Calculated properties

BaS (P63/mmc) by r2SCANh => volume 33 Å³/atom [experiment: BaS (Fm-3m): volume 32.58 Å³/atom (diffraction)]
tetragonal YLu₂Cu₃ (P4/mmm) by SevenNet-l3i5 (machine-learned potential) => volume 20 Å³/atom
monoclinic Y₃Sc₂SiTe₅ (C2/m), (010)-plane biaxial strain: +0.8% by r2SCAN => volume 30 Å³/atom
orthorhombic Sr₃LaRuZnO₈ (Amm2), (100)-plane biaxial strain: +1.6% by r2SCAN => volume 14 Å³/atom
trigonal RuCoAg₂Al₆ (P3m1), (101̄0)-plane biaxial strain: -1.2% by r2SCAN => volume 16 Å³/atom
NaLiTa2O6 (R3), R3 order with 46% unlike pairs by SG4 => volume 12 Å³/atom
Zr3CO (R-3) by SevenNet-0 (machine-learned potential) => volume 15 Å³/atom
tetragonal Pb₄HgSe₂Te₃ (I4mm) by PBEsol => volume 30 Å³/atom
V4Mo3 (R-3m) by MACE-MPA-0 (machine-learned potential) => volume 14 Å³/atom
tetragonal HfPdAg (I4mm), +0.5% uniaxial strain parallel to [110] by PBEsol => volume 17 Å³/atom
tetragonal Y₂RePt₃Si₄ (P4̄m2), (001)-plane biaxial strain: +4.5% by PET-MAD-S 1.6 (machine-learned potential) => volume 18 Å³/atom
triclinic C₁₄H₁₂O₈S₄ (P1̄), (001)-plane biaxial strain: +2% by r2SCAN+D3(BJ) => volume 11 Å³/atom [experiment: unstrained C14H12O8S4 (P-1): volume 11.43 Å³/atom (100 K, diffraction)]
LuHf2NbO8 (I-4m2) by PBEsol => volume 13 Å³/atom
rhombohedral Cd₃Be₂Se₄Te (R3m), +3% uniaxial strain parallel to [0001] by HSE06 => volume 25 Å³/atom
Ca2TiO4 (I4/mmm) by PBEsol => volume 12 Å³/atom
monoclinic C₃H₉Br₂ISe (C2/c) by PBEsol => volume 16 Å³/atom